DFT results

| Formula | Symmetry | Case | measured | Method | Remark | Result |
|---|---|---|---|---|---|---|
| beta-Sn₃N₄ | - | - | Sn3N4 (Fd-3m): band gap 1.6 eV (powder, soft X-ray absorption and emission spectroscopy) | HSE06 hybrid DFT | - | calculated Eg 1.4 eV |
| cubic LaAlO₃ | Pm3̄m | - | - | DFT (PBEsol) | doubtful | hole effective mass (harmonic mean over directions) 0.891 mₑ |
| ordered Si₀.₅Ge₀.₅ | R3m | +0.8% biaxial strain parallel to (0001) | Si0.5Ge0.5 (diamond-type random alloy, Fd-3m): highest zone-centre phonon 490 cm⁻¹ (film, 300 K, Raman scattering) | DFT (PBEsol) | without LO-TO splitting | ω_max(Γ) 453 cm^-1 |
| CuPt-ordered InAs₀.₅Sb₀.₅ | - | -1.6% biaxial strain parallel to (112̄0) | - | DFT (PBEsol) | doubtful | D(E) averaged from about 0.2 eV below to about 0.2 eV above EF 0.034 states/eV per atom |
| Mn3PdN | P-4m2 | - | - | r2SCAN meta-GGA | doubtful: it includes the strain energy of another functional's geometry | E_f -0.6 eV per atom |
| Fe₃GaN | Pm3̄m | - | - | LAK | doubtful: a missing or small moment may come from starting with too little spin, or none | D(E) averaged from about 0.2 eV below to about 0.2 eV above EF 0.658 states/eV per atom |
| In₄GeO₈ | C2/m | - | - | DFT (PBEsol) | doubtful | hole effective mass (harmonic mean over directions) 4.726 mₑ |
| TaVSe₅ | Pm | - | - | DFT (PBE) | - | mean distance d_avg of the 6 nearest atoms from the V site 2.592 Å |
| SrIr2 | Fd-3m | - | - | DFT (PBE) | - | average volume per atom 19 Å3/atom |
| AgGaOS | P3m1 | - | - | DFT (PBEsol) | - | average volume per atom 16 Å3/atom |
| WSiC₂ | P3m1 | [11̄00]–[0001] shear strain: +3% | - | DFT (PBE) | - | D(E) averaged from about 0.2 eV below to about 0.2 eV above EF 0.328 states/eV per atom |
| Au₃Sn | P6̄m2 | pressure: 5 GPa | - | AM05 | - | average volume per atom 18 Å3/atom |
| PbGeSi4N8 | R3m | - | - | DFT (PBE) | - | electron effective mass 0.33 mₑ |
| Rb₂AgPO₄ | P2₁/m | pressure: 3 GPa | - | DFT (PBEsol) | - | a-axis lattice constant 5.641 Å; cell length b 5.649 Å; lattice parameter c 7.756 Å; mass per unit volume 5.025 g cm⁻³; mean NN distance 1.940 Å; minimum first-shell distance around P 1.545 Å |
| In₂AlGaP₃As | Pmm2 | pressure: 1 GPa | - | SevenNet-0+D3(BJ) (machine-learned potential) | - | average volume per atom 23 Å3/atom |
| CdZn4Se5 | I-4m2 | +1.6% uniaxial strain along [110], other dimensions held | - | DFT (PBE) | - | mean NN distance 2.521 Å; minimum first-shell distance around Cd 2.672 Å; longest center-to-vertex distance in the Cd coordination polyhedron 2.672 Å |
| AlSb | F-43m | on the lattice of GaSb | unstrained AlSb (zincblende, F-43m): hole mass 0.4 m_e (300 K) | DFT (PBEsol) | - | hole effective mass (harmonic mean over directions) 0.160 mₑ |
| HfZrSn₄S₁₂ | - | two-dimensional crystal, uniaxial Δa/a0 = +4%, with a the shortest lattice vector | - | PBE0@PBE | - | electron affinity 5.0 eV |
| tetragonal BaO2 | I4/mmm | -2% biaxial strain in the (110) plane | - | DFT (PBE) | - | lattice strain Δd/d0 of the (110) planes 1.355 % |
| AgS₃ | Im3̄m | - | - | PET-OMat-S (machine-learned potential) | - | polycrystalline longitudinal sound velocity 4.582 km s⁻¹; vt (polycrystal) 2.432 km s⁻¹; ΘD (elastic) 311.9 K |
| TiO2 | P3221 | -0.8% biaxial strain in the (0001) plane | - | GFN1-xTB (tight binding) | - | lowest Γ-point phonon frequency excluding acoustic modes (imaginary reported as negative) 31.17 cm^-1 |
| K₆TaNbSe₁₆ | C2 | - | - | MACE-MPA-0 (machine-learned potential) | without LO-TO splitting | ω_max(Γ) 263 cm^-1 |
| Ag₂HfMoO₆ | R3̄ | - | - | DFT (PBEsol) | - | E_f -1.9 eV per atom |
| CoVS₂Br₂ | - | two-dimensional crystal, ε_biax = +1.5% in plane | - | HSEsol | - | magnetic moment 0.3 Bohr magnetons per atom |
| KNaMgF4 | I4mm | - | - | revPBE+D3(BJ) | doubtful: it includes the strain energy of another functional's geometry | E_f -3.1 eV per atom |
| Zn₄SnSiO₈ | C2/m | - | - | DFT (PBEsol) | - | E_f -1.8 eV per atom |
| CaIn₂C₂ | P2/m | - | - | r2SCAN+rVV10 | - | average volume per atom 18 Å3/atom |
| AgIn | P3̄m1 | +1% biaxial strain parallel to (0001) | - | r2SCAN meta-GGA | - | average volume per atom 21 Å3/atom |
| PbS | P6₃mc | - | PbS (Fm-3m): volume 26.15 Å³/atom (diffraction) | r2SCAN+rVV10 | - | average volume per atom 27 Å3/atom |
| TiTa₂ | P3̄m1 | - | - | DFT (PBEsol) | without LO-TO splitting | ω_max(Γ) 159 cm^-1 |
| Cs2Ge2Br3I3 | Cm | -3.6% biaxial strain in the (001) plane | - | GLLB-SC | - | electron effective mass 0.16 mₑ |
| ordered Ti₀.₅Hf₀.₅O₂ | Cmmm | - | - | GW (G₀W₀@PBE) | - | calculated direct band gap 3.897 eV |